With r2SCAN, we obtain for tetragonal BeCd2S2Se (I-4m2) a harmonic mean of the directional hole effective masses of 0.383 m_0, a shear modulus (VRH average) of 21.53 GPa, a Hill-averaged Young's modulus of 58.32 GPa, a stiffness matrix element C11 of 101.9 GPa and a stiffness matrix element C12 of 35.14 GPa.

Calculations on rhombohedral Au2InSb2Sn (R3m) with PET-OMat-S (machine-learned potential) (remark: without LO-TO splitting) yield a highest Γ-point phonon frequency of 117 cm-1.

Calculations on rock salt GaN (+4.5% biaxial strain in the (110) plane, other dimensions held) with r²SCAN+D4 yield a computed direct gap Eg,dir of 2.105 eV. In experiments on unstrained GaN (wurtzite, P63mc), the band gap is 3.4 eV (at Γ).

Calculations on monoclinic Ir3Sc2Ti (P2/m) with PBEsol+DMFT yield a largest long-lived d-shell local moment in the paramagnetic state of 0.092 μ_B, a largest unscreened (instantaneous) d-shell local moment of 1.558 μ_B and a quasiparticle mass enhancement of 1.055.

Calculations on ZrTiAg (I4mm) with r2SCAN yield a cell volume per atom of 19.1 Å3/atom.

With SevenNet-0 (machine-learned potential), we obtain for trigonal Ge2LaPd2Zr (P-3m1) (remark: without LO-TO splitting) a highest Γ-point phonon frequency of 187 cm-1.

With HISS, we obtain for tetragonal CoGeMg (P4/nmm) (remark: without LO-TO splitting) a highest Γ-point phonon frequency of 319 cm-1.

Calculations on monoclinic ordered Ba2CdSb1.5P0.5 (Cm) with r2SCAN yield a cell volume per atom of 36.5 Å3/atom.

With PBEsol, we obtain for Sc2As (P-62m) (remark: doubtful) an ab-plane electron-phonon resistivity at room temperature of 186.7 uOhm cm, a phonon-induced electrical resistivity in the c direction at room temperature of 88.27 uOhm cm, an electron-phonon mass enhancement parameter λ of 0.587 and an electronic mean free path ℓ at room temperature of 1.405 nm.

With SevenNet-0 (machine-learned potential), we obtain for tetragonal Pd2Ta3 (I4/mmm) (+2% biaxial strain in the (001) plane, other dimensions held) (remark: without LO-TO splitting) a highest Γ-point phonon frequency of 157 cm-1.

Calculations on Ca2GeTe3 (P-3m1) with DD-r²SCANH yield a computed VBM–CBM gap of 2.27 eV.

With MACE-MPA-0+D3(BJ) (machine-learned potential), we obtain for triclinic CaGa4O10Pb3 (P1) a bulk modulus of 116 GPa.

Calculations on trigonal BaBeHP (P3m1) with PBEsol yield an electron effective mass of 1.71 m_0.

Calculations on tetragonal Mg2Ni3Sc (P4/mmm) with PBEsol yield a DOS near EF (about ±0.2 eV) of 0.597 states/eV per atom.

With TASK, we obtain for CsCl-type AlRu (-3.6% uniaxial strain along [001]) a bulk resistivity × MFP, basal plane of 5.885 10⁻¹⁶ Ω m² and a product of resistivity and electron mean free path along the c direction of 5.003 10⁻¹⁶ Ω m².

With optB88-vdW, we obtain for TaCo3Zn2 (P4/mmm) (remark: doubtful: it includes the strain energy of another functional's geometry) a formation energy of -0.13 eV per atom.

With r²SCAN+D3(BJ)-ATM, we obtain for tetragonal FrGaO2 (I-42d) (remark: without LO-TO splitting) a highest Γ-point phonon frequency of 828 cm-1.

With PET-MAD-S 1.6 (machine-learned potential), we obtain for CsNa2BiF6 (R3) a bulk modulus of 31 GPa.

With PBEsol, we obtain for trigonal BaO6PtSe (P312) a harmonic mean of the directional hole effective masses of 3.942 m_0, a shear modulus (VRH average) of 43.66 GPa, a Hill-averaged Young's modulus of 115.6 GPa, a stiffness matrix element C11 of 215.1 GPa and a stiffness matrix element C12 of 114.5 GPa.

With SevenNet-l3i5 (machine-learned potential), we obtain for rhombohedral S3SiZn (R-3) (remark: without LO-TO splitting) a highest Γ-point phonon frequency of 458 cm-1.

With HSE06, we obtain for Zn3Ag (Cmmm) a computed VBM–CBM gap of 0.00 eV. When Ag0.25Zn0.75 (alloy, P63/mmc) is measured, the band gap is 0 eV (a metal, no gap).

With MS0, we obtain for NaKInGaF6 (F-43m) a computed direct gap Eg,dir of 4.489 eV.

With rSCAN, we obtain for orthorhombic Ge5IrTi2 (C222) a cell volume per atom of 15.6 Å3/atom.

Calculations on zircon-type O4ScV (at 6 GPa) with LDA yield a cell volume per atom of 10.9 Å3/atom. In experiments on O4ScV (I41/amd) at ambient pressure, the volume is 11.72 Å³/atom (diffraction).